| compound | symmetry | case | method | theoretical minimum direct band gap [eV] | observed |
|---|---|---|---|---|---|
| In2SeS | P3m1 | - | HSE06@PBE | 1.158 | - |
| wurtzite MgO(10-10) | - | 11.4 Å film | LAK | 3.527 | bulk MgO (rocksalt, Fm-3m): band gap = 7.5 eV (approximate value) |
| 3R-AgRhO2(11-20) | - | 9.3 Å film | DFT-HSE06 | 1.341 | - |
| corundum-type Ga2O3(0001) | - | 6.7 Å film | HSE06@PBE | 4.931 | bulk Ga2O3 (corundum, R-3c): smallest direct gap = 5.32 eV |
| GeSb2Se2Te2 | R3m | - | DFT-HSE06 | 0.651 | - |
| GeSiCSn(11-20) | P3m1 | 3.7 Å film | DFT-PBEsol | 0.744 | - |
| HfTiO4 | P2/c | - | DFT-PBE | 2.913 | - |
| Sr2TiSnO6 | P4/mbm | - | DFT-PBE | 1.965 | - |
| ZrTiO4 | P21 | - | vdW-DF-C09 | 2.640 | ZrTiO4 (alloy, Pbcn): band gap = 3.65 eV (diffuse reflectance at room temperature) |
| cristobalite-like GeSe2 | I-42d | - | DFT-r2SCAN | 2.088 | GeSe2 (P21/c): band gap = 2.5 eV (crystalline) |
| As2S3 | P2_1/c | 2D sheet, 2 layers | DFT-HSE06 | 2.839 | bulk As2S3 (phase not stated): smallest direct gap = 2.9 eV (single crystal, 10 K, strong direct-transition edge, optical absorption) |
| SnSiO4(100) | Pmn2_1 | 5.9 Å film | DFT (LDA) | 1.266 | - |
| MgZnO2(010) | Pmc2_1 | 5.6 Å film | optB86b-vdW | 2.044 | MgZnO2 (alloy, P63mc): band gap = 4.5 eV (film) |
| SrAgSF(100) | P4/nmm | 6.1 Å film | DFT-r2SCAN | 0.956 | - |
| PbHfS3 | Pnma | - | DFT-HSE06 | 2.311 | - |
| Rb2S | Pnma | - | PBE0@PBE | 3.838 | - |
| BiS2 | C2/m | (001) surface, 22.0 Å film | PBE0@PBE | 2.533 | - |
| α-quartz SiO2 | - | - | DFT-r2SCAN | 6.511 | SiO2 (P42/mnm): optical gap = 8.75 eV (single crystal, 290 K, optical absorption threshold) |
| wurtzite LiI(10-10) | - | 11.9 Å film | PBE+D3(BJ) | 4.340 | LiI (P63mc): optical gap = 6.12 eV (film, exciton spectrum) |
| Pb2TeS | R-3m | (11-20) surface, 8.7 Å film | DFT-PBEsol | 1.145 | - |
| InAl3N4 | Cm | (010) surface, 6.4 Å film | HSE06@PBE | 2.951 | - |
| Si-I(111) | - | 12.6 Å film, hydrogen-capped | DFT-PBEsol | 1.585 | bulk Si (Fd-3m): smallest direct gap = 3.4 eV (298 K, at Γ) |
| TiO2 | P6_222 | - | DFT-PBE | 3.555 | TiO2 (anatase, I41/amd): smallest direct gap = 3.5 eV |
| WMoTe4 | Cm | - | HSE06@PBE | 1.499 | - |